Simulation summary

CrS2 in C2/m, on the lattice of TiS2 by HSE06 => net spin moment 0.71 μ_B/atom
trigonal SSe<sub>7</sub>Ti<sub>2</sub>V<sub>2</sub> in P3m1 by r2SCAN+D3(BJ) => net spin moment 0.16 μ_B/atom
orthorhombic F<sub>3</sub>NaV in Imma by LDA => net spin moment 0.60 μ_B/atom
rhombohedral Fe<sub>3</sub>NiSi<sub>4</sub> in R3 by PBEsol+SOC => net spin moment 0.25 μ_B/atom
Pt5NiAs in P4/mmm by HSE06 => net spin moment 0.00 μ_B/atom
tetragonal Au<sub>4</sub>CeGaZn in P4<sub>2</sub>/mmc by r2SCAN => net spin moment 0.14 μ_B/atom
CrFePt₂ in Pmma by PBEsol (remark: doubtful) => net spin moment 0.51 μ_B/atom
Mn3Sn2 in Pnma, -2.25% biaxial strain in the (001) plane by HSE06 => net spin moment 2.47 μ_B/atom
tetragonal Fe<sub>4</sub>N<sub>3</sub> in I4/mmm, AFM stacking of FM (110) layers by HSE06 (remark: doubtful: the run may have ended in a false, metastable or unconverged electronic or spin state) => net spin moment 0.25 μ_B/atom
MnNi5Ga4 in P4/mmm by SOGGA => net spin moment 0.41 μ_B/atom
cubic AlO<sub>6</sub>RuSr<sub>2</sub> in Fm-3m by OFR2 (remark: not the ground state) => net spin moment 0.29 μ_B/atom
tetragonal CoFe<sub>2</sub>Ni in P4/mmm, (110) biaxial strain, ε<sub>∥</sub> = -4.5%, ε<sub>⊥</sub> = 0 by LDA (VWN) => net spin moment 1.82 μ_B/atom
hexagonal Co<sub>3</sub>Pd in P6<sub>3</sub>/mmc, 120° magnetic order by PBEsol => net spin moment 0.00 μ_B/atom
tetragonal Cu<sub>2</sub>S<sub>4</sub>VZn in I-4 by r2SCAN => net spin moment 0.12 μ_B/atom
monoclinic BiMnO<sub>3</sub> (bismuth manganite) in C2/c, FM spin arrangement by AM05 => net spin moment 0.80 μ_B/atom [measured: BiMnO3 (monoclinic distorted perovskite, C2/c): saturation moment per atom = 0.784 μB (magnetization)]
tetragonal LiMnSb in P4/nmm by LDA (remark: not the ground state) => net spin moment 1.19 μ_B/atom
tetragonal MnAl (manganese aluminum) in P4/mmm, 120-degree spiral spin configuration by LDA => net spin moment 0.00 μ_B/atom
tetragonal Al<sub>5</sub>Co<sub>4</sub>Mn in P4/mmm, lattice parameters set to MnCo<sub>4</sub>Ga<sub>5</sub> values by optPBE-vdW => net spin moment 0.23 μ_B/atom
Zr3Ti3CN2 in P31m by PBEsol => net spin moment 0.06 μ_B/atom
Ca2CrSbO6 in C2/m, spins up-up-down by PBEsol => net spin moment 0.10 μ_B/atom [measured: Ca2CrSbO6 (P21/c): saturation moment per atom = 0.235 μB (polycrystal, 2 K, magnetization)]
monoclinic CoFe<sub>5</sub> in P2/m by r2SCAN => net spin moment 2.45 μ_B/atom
Sr2Fe2O5 in Pbcm by PBEsol => net spin moment 0.89 μ_B/atom
tetragonal AgCo<sub>4</sub>Ti<sub>5</sub> in P4/mmm, under uniaxial strain of +1.5% in the [110] direction by r2SCAN (remark: doubtful) => net spin moment 0.47 μ_B/atom
orthorhombic Co<sub>4</sub>GeMn<sub>3</sub> in Fmmm by PBEsol (remark: doubtful: it relaxed to a cell whose proportions differ from the given one's by over 8%) => net spin moment 1.62 μ_B/atom